zinc-blende BeS in F-43m; GGA-PBEsol; relative permittivity ε$_r$ (electronic contribution, averaged over directions) 5.386; n$_∞$ (orientational average) 2.321; linear birefringence (e-ray index minus o-ray index) 0.000
hexagonal TaN in P6$_3$/mmc, No. 194, constrained to the MoN lattice; GGA-PBEsol; N(E) within ~0.2 eV of E$_F$ 0.264 states/eV per atom; ⟨v$_F$⟩ 4.976 10⁵ m/s
monoclinic NbVGa$_6$ in C2/m, No. 12; r²SCAN (remark: doubtful: it includes the strain energy of another functional's geometry); E$_f$ -0.29 eV atom⁻¹
orthorhombic La$_2$NiO$_4$ in Fmmm, No. 69, (110)-plane biaxial strain: -2.4%; GGA-PBEsol (remark: doubtful: the gap is so narrow that the bands may be crossed or inverted); computed band-gap energy 0.14 eV; vs experimental value: unstrained La2NiO4 (K2NiF4 type): band gap 4.0 eV (stoichiometric)
Mo; r²SCAN+rVV10; N(E) within ~0.2 eV of E$_F$ 0.563 states/eV per atom; ⟨v$_F$⟩ 8.309 10⁵ m/s; modulus of rigidity (Hill average) 128.5 GPa; isotropic Young's modulus in the Voigt–Reuss–Hill (VRH) scheme 334.2 GPa; C$_{11}$ 500.1 GPa; C$_{12}$ 168.5 GPa; vs experimental value: shear modulus 125 GPa (bcc, polycrystal), Young's modulus 317 GPa (bcc, 293 K), C11 463 GPa (bcc), C12 163 GPa (body-centered cubic, quoted earlier experiment)
ferroelectric LiNbO3 in R3c, -1.5% biaxial strain in the (0001) plane; MACE-MPA-0 (machine-learned potential); volume per atom 10.9 Å³ per atom; vs experimental value: unstrained LiNbO3 (R3c): volume 10.61 Å³/atom (293 K, diffraction)
tetragonal Sr$_2$TiCrO$_6$ in P4/mmm, No. 123; GGA-PBE; N(E) within ~0.2 eV of E$_F$ 0.322 states/eV per atom; near-E$_F$ spin polarization 99.86 %; maximum local spin moment 1.853 Bohr magnetons
TiVGe2Si2 in F222; GGA-PBE; volume per atom 14.4 Å³ per atom
monoclinic NbMoCN in C2, No. 5, (001)-plane biaxial strain: -2%; SevenNet-0 (machine-learned potential); volume per atom 10.8 Å³ per atom
rocksalt InP, constrained to the InAs lattice; LDA; N(E) within ~0.2 eV of E$_F$ 0.619 states/eV per atom; ⟨v$_F$⟩ 7.108 10⁵ m/s
Sr2ZrTaO6 in P4/mmm; SevenNet-0 (machine-learned potential); lowest q = 0 optical phonon frequency ν$_{opt}$ (minus sign if imaginary) -27.40 cm-1
NbPtNi2Si4 in Pm; revTPSS; N(E) within ~0.2 eV of E$_F$ 0.411 states/eV per atom
h-BN, (0001)-plane biaxial strain: -1.2%; r²SCAN; computed minimum direct band gap 4.288 eV; vs experimental value: BN (hexagonal (layered), P63/mmc): smallest direct gap 6.42 eV (film, 300 K, photocurrent excitation spectroscopy)
CoGa in Pm-3m, on the lattice of RuGa; GGA-PBEsol; computed band-gap energy 0.00 eV
SnWO5 in Cc, at 2 GPa; r²SCAN; a 12.98 Å; cell parameter along the b axis 4.818 Å; unit cell dimension c 5.500 Å; density ρ 7.668 g/cc; mean NN distance 1.871 Å; shortest Sn nearest-neighbour distance 1.939 Å
cubic CeSb in Fm-3m, No. 225, biaxially strained by +2% in the (001) plane, cell otherwise fixed; LDA; ⟨v$_F$⟩ 0.474 10⁵ m/s; maximum local spin moment 1.121 Bohr magnetons; vs experimental value: unstrained CeSb (NaCl structure, Fm-3m): ordered moment 2.06 μB (for Ce)
orthorhombic Na$_4$Fe$_4$PAs$_3$ in Pmm2, No. 25; PET-OMat-S (machine-learned potential); modulus of rigidity (Hill average) 28.27 GPa; isotropic Young's modulus in the Voigt–Reuss–Hill (VRH) scheme 69.17 GPa
orthorhombic Sc$_2$GaYN$_4$ in Imm2, No. 44; GGA-PBE; average electron effective mass 0.24 m_e
monoclinic Co$_4$GeSi$_3$ in Pm, No. 6; GGA-PBEsol; E$_f$ -0.53 eV atom⁻¹
orthorhombic InB$_5$As$_6$ in Amm2, No. 38, external pressure of 3 GPa; rev-vdW-DF2; a 6.704 Å; cell parameter along the b axis 3.460 Å; unit cell dimension c 18.79 Å; density ρ 4.712 g/cc; mean NN distance 1.994 Å; shortest As nearest-neighbour distance 1.859 Å
Zn2Ge3Pb3O8 in P4mm; rev-vdW-DF2; volume per atom 16.7 Å³ per atom
CoNi3Si8 in Cmmm; MACE-MPA-0 (machine-learned potential); E$_f$ -0.40 eV atom⁻¹
ordered In0.5Ga0.5AlS3 in #164; SCAN; average electron effective mass 0.47 m_e
PtPdF8 in C2, +1% uniaxial strain along [100]; GGA-PBEsol (remark: doubtful); orientationally averaged effective hole mass (harmonic average) 3.323 m_e